Computed values

orthorhombic Rb2Na2TiSe4 [C222, #21] | DFT-PBEsol (remark: doubtful) | conduction-band effective mass: 1.74 m_0
orthorhombic Gd2MnFe2 [Immm, #71], at p = 5 GPa | DFT-PBEsol | net spin moment: 2.6 μB/atom
rhombohedral Ag2TeBr6 [R-3, #148] | HSE12 | computed minimum direct energy gap: 3.246 eV
B19 WIr, under biaxial strain of -2.25% in the (010) plane | rVV10 | cell volume per atom: 15 Å3/atom [observed: unstrained WIr (Pmma): volume = 14.78 Å³/atom (diffraction)]
trigonal Cd2HgS2Te [P3m1, #156] | PBE0 | computed minimum direct energy gap: 0.887 eV
orthorhombic Ca2RhNiZn [Imm2, #44] | DFT-HSE06 | lowest q = 0 optical phonon frequency ν_opt (minus sign if imaginary): 106.8 cm^-1
orthorhombic WIr2 [Cmcm, #63] | DFT (LDA) | formation energy per atom: -0.3 eV per atom
tetragonal LiYS2 [I4_1/amd, #141] | r²SCAN+D3(BJ) | cell volume per atom: 20 Å3/atom
orthorhombic Fe2NiSi [Imm2, #44] | rev-vdW-DF2 | density of states within about 0.4 eV of the Fermi energy: 0.869 states/eV per atom | spin polarisation in the vicinity of the Fermi level: -40.73 % | maximum spin magnetic moment on a single atom: 2.497 μB
rhombohedral BiAs3S2Te4 [R3m, #160] | r²SCAN+D3(BJ)-ATM | conduction-band effective mass: 0.13 m_0
tetragonal Ti5WIn2 [I4/mmm, #139] | r²SCAN+SOC | cell volume per atom: 18 Å3/atom
L12 TiCo3 [Pm-3m, #221], under biaxial strain of -3.6% in the (111) plane | MACE-MPA-0 (machine-learned potential) | lowest q = 0 optical phonon frequency ν_opt (minus sign if imaginary): 159.4 cm^-1
A15 Zr3Au | optB88-vdW | density of states within about 0.2 eV of the Fermi energy: 1.077 states/eV per atom
monoclinic ScGaN2 [Cm, #8], +1% strain applied along the [010] axis | DFT-HSE06 (remark: without LO-TO splitting) | ω_max(Γ): 710 cm^-1
cubic MgIn2ZnF6 [Fm-3m, #225] | DFT-r2SCAN | conduction-band effective mass: 0.43 m_0
triclinic Ag2Zn2AlGaS6 [P1, #1] | DFT-HSE06 (remark: without LO-TO splitting) | ω_max(Γ): 474 cm^-1